rock-salt ZrN, +3% biaxial strain parallel to (001) | PET-OMAD-S (machine-learned potential) | lowest zone-centre optic mode frequency (negative when imaginary) 422.8 1/cm
rhombohedral Ge1 Mg1 O6 Sn2 (space group R3) | MACE-MPA-0 (machine-learned potential) | formation energy per atom -1.80 eV/atom
CuAu-ordered InGaP2 (space group P-4m2), +1.5% uniaxial strain along [110] | TASK | calculated band-gap energy 2.04 eV; vs experimental value: unstrained InGaP2 (phase not stated): band gap 1.8 eV
AlTaO4 (space group Pbcn), +0.5% biaxial strain in the (001) plane | PBEsol | a-axis lattice constant 4.497 Å | b-axis length 11.35 Å | c 4.747 Å | volumetric mass density 7.453 g/cm³ | mean nearest-neighbour (NN) spacing 1.892 Å | d_min(Al–first shell) 1.878 Å; vs experimental value: AlTaO4 (Pbcn): a = 4.473, b = 11.308, c = 4.775 Å (diffraction, on the paper's own axes); unstrained AlTaO4 (alumotantite, Pbcn): density 7.47 g/cm³
TiO2(B) (space group C2/m), -1% uniaxial strain along [010] | r2SCAN (remark: doubtful) | hole effective mass m_h* harmonically averaged over directions 3.803 m0; vs experimental value: unstrained TiO2 (anatase, I41/amd): hole mass 0.8 m_e (298 K)
tetragonal Rh1 Si3 Tb1 (space group I4mm), +1.5% biaxial strain parallel to (001) | PBEsol | electronic DOS in a window of about ±0.2 eV centered on the Fermi energy 2.180 states/eV per atom | spin polarisation near the Fermi level -85.86 % | largest atomic spin magnetic moment 5.831 Bohr magnetons
trigonal Al1 B1 N1 P1 (space group P3m1), -2% biaxial strain parallel to (0001) | LDA (remark: without LO-TO splitting) | maximum zone-center phonon frequency (no LO-TO splitting) 889 1/cm
orthorhombic Ge3 O8 Si1 (space group Pmm2) | rigid-ion Morse (force field) | energy relative to the ordered Immm structure 0.419 meV atom⁻¹
monoclinic B2 Hf1 Ti1 (space group P21/m) | PBE | mean atomic volume 11.9 Å^3/atom
Na3Li3Cl4I2 (space group P2/m) | PBEsol | d_min(Cl–first shell) 2.609 Å | first-shell Cl bond distance (max.) 2.842 Å
trigonal Al1 Ga2 P2 Sb1 (space group P3m1) | PBEsol | lowest zone-centre optic mode frequency (negative when imaginary) 50.37 1/cm
rhombohedral C1 Pb1 Si1 Sn1 (space group R3m), in the GeSiCSn lattice | SCAN | calculated band-gap energy 0.00 eV